DFT results

TiIr4Al (F-43m, #216) was studied in DFT (r2SCAN), where its mean atomic volume equals 15.8 Å³ per atom. SrAu5 (P6/mmm, #191) was studied in PET-OMat-S (machine-learned potential) (remark: without LO-TO splitting), where its highest phonon wavenumber at q = 0 (without LO–TO splitting) equals 160 cm^-1. A 2D sheet of TiNI was studied in MS2, where its electron affinity equals 5.31 eV. SrTiO3 (P4mm, #99) was studied in DFT (r2SCAN), where its calculated smallest direct gap equals 2.843 eV. When SrTiO3 (perovskite, Pm-3m) is measured, the smallest direct gap is 3.75 eV (ellipsometry).